Computed values

Al4SbAs3 in P-43m, No. 215, substitutional Se impurity at the Sb site, substituted fraction x = 1/4 / DFT-PBEsol / ΔE_sub -0.52 eV
BaC2N2S2 in C2/c, No. 15, neutral vacancy on the C sublattice, simulation box of 28 atoms / DFT (LDA) / total magnetization of the cell 2 μB / maximum spin magnetic moment on a single atom 0.941 μB
Zr3C2N in P6_322, No. 182 / r2SCAN+SOC / mean density of states in a window of roughly ±0.4 eV centred on EF 0.282 states/eV per atom
β-silicon nitride(0001) surface, 4.4 Å thick layer / HSE06@PBE / theoretical Eg^dir 2.783 eV; vs measured: bulk Si3N4 (cubic spinel, Fd-3m): band gap = 4.8 eV (powder, soft X-ray absorption and emission spectroscopy)